DFT results

When Hg2Zn3S4Se (space group R3m) is calculated with HSE06 hybrid DFT, the computed energy band gap is 1.31 eV.
When RhCo5 (space group P4/mmm) is calculated with TM, the computed energy band gap is 0.00 eV.
When Ca2P (space group R-3m) is calculated with HISS, the computed energy band gap is 0.00 eV.
In experiments on PtO2 (P-3m1), the band gap is 1.8 eV (nanostructure, quoted from Jin et al.). We ran DFT (PBEsol) on beta-PtO2 (space group Pnnm) and found that its computed energy band gap is 0.57 eV.
We ran r2SCAN meta-GGA on LiNbO2 (space group P63/mmc) (-3% uniaxial strain along [11-20], other dimensions held) and found that its computed energy band gap is 1.72 eV.
We ran r2SCAN meta-GGA on Ba3CaTa2O9 (space group P-3m1) (+1.5% shear strain between [1-100] and [11-20]) and found that its computed energy band gap is 3.84 eV.
We ran evGW0@r²SCAN on Pb5S2Se3 (space group I4/mmm) ((001)-plane biaxial strain: -1.5%) and found that its computed energy band gap is 0.62 eV.
When TaRu5 (space group Cmmm) is calculated with HSE12s, the computed energy band gap is 0.00 eV.
When TiCd2 (space group P4/nmm) is calculated with HISS, the computed energy band gap is 0.00 eV.
When HgHf2Ti (space group P4/mmm) is calculated with r2SCAN meta-GGA, the computed energy band gap is 0.00 eV.
When Al2ZrO5 (space group Cmcm) (-0.5% biaxial strain in the (001) plane) is calculated with r2SCAN meta-GGA, the computed energy band gap is 5.35 eV.
When BeCd2Se3 (space group P3m1) is calculated with M06-SX, the computed energy band gap is 2.00 eV.
We ran r2SCAN meta-GGA on Fe3CoNi2 (space group P4/mmm) and found that its computed energy band gap is 0.00 eV.
As measured, MgSe (zinc blende, F-43m) has a band gap of 4.05 eV (300 K). We ran SOGGA11-X on rock-salt MgSe (space group Fm-3m) and found that its computed energy band gap is 4.44 eV.
When SnSi3O8 (space group Pmmm) (fixed GeSi3O8 cell) is calculated with HSE06 hybrid DFT, the computed energy band gap is 6.39 eV.
We ran PBEsol+SOC on Sr2Sn (space group Fm-3m) and found that its computed energy band gap is 0.40 eV.
When SrCaZr2N4 (space group P4mm) (fixed SrCaTi2N4 cell) is calculated with HSE06 hybrid DFT, the computed energy band gap is 2.16 eV.
In experiments on ScN (rock salt, Fm-3m), the band gap is 1.2 eV (ARPES). When ScN (space group R3m) is calculated with PBE0+SOC, the computed energy band gap is 4.56 eV.
When Al3PAs2 (space group P3m1) ((0001)-plane biaxial strain: +2.4%) is calculated with r2SCAN meta-GGA, the computed energy band gap is 1.69 eV.
We ran M06-SX on MnAl (space group Pm-3m) (+1.6% biaxial strain in the (110) plane) and found that its computed energy band gap is 0.00 eV.
When Li5PTe (space group P4/mmm) is calculated with DFT (PBEsol), the computed energy band gap is 1.06 eV.
When BaPt2In2 (space group I4/mmm) (3 GPa) is calculated with HSE06 hybrid DFT, the computed energy band gap is 0.00 eV.
When Hf3S2Se3Te (space group P3m1) is calculated with DFT (PBEsol), the computed energy band gap is 0.00 eV.
We ran PBEsol+DMFT on ScAu2NiB (space group P4/mmm) and found that its computed energy band gap is 0.00 eV.